DFT results

compound & symmetry & theory & result & lab value \\
\hline
c-BP & - & HSE06+D3 & calculated direct band gap 4.40 eV; crystallographic density Dx 3.08 g/cm^3; decomposition energy (negative if stable) -342 meV atom⁻¹ & density 2.97 g/cm³ (cubic); BP (F-43m): smallest direct gap 4.25 eV (film, photo- and electroreflectance) \\
NbMoO4 & P-421m & HSE & calculated direct band gap 1.63 eV; crystallographic density Dx 5.97 g/cm^3; decomposition energy (negative if stable) 11 meV atom⁻¹ & - \\
brannerite-type ZnV₂O₆ & - & r²SCANh & calculated direct band gap 3.64 eV; crystallographic density Dx 4.34 g/cm^3; decomposition energy (negative if stable) 6 meV atom⁻¹ & smallest direct gap 2.6 eV (powder, diffuse reflectance); ZnV2O6 (C2): density 4350 kg/m³ \\
monoclinic Tl₃BiF₆ & #14 & HSE & calculated direct band gap 4.19 eV & - \\
tetragonal Li₂Zn₂InGaP₄ & #115 & HSE & calculated direct band gap 1.47 eV; crystallographic density Dx 4.05 g/cm^3; decomposition energy (negative if stable) 16 meV atom⁻¹ & - \\
rhombohedral ScSiS₃ & #148 & r²SCAN & calculated direct band gap 1.54 eV & - \\
monoclinic Sc₂Zr₈Ir₉AuSb₁₀ & #8 & r²SCAN+rVV10 & calculated direct band gap 1.59 eV & - \\
orthorhombic ZnAs₂ & #33 & r²SCANh & calculated direct band gap 1.92 eV; calculated electronic band gap Eg with SOC included 1.74 eV; crystallographic density Dx 5.12 g/cm^3; decomposition energy (negative if stable) 6 meV atom⁻¹ & ZnAs2 (P21/c): band gap 0.9 eV (298 K), density 5.08 g/cm³; ZnAs2 (monoclinic, P21/c): band gap 1.05 eV (exciton optical spectroscopy) \\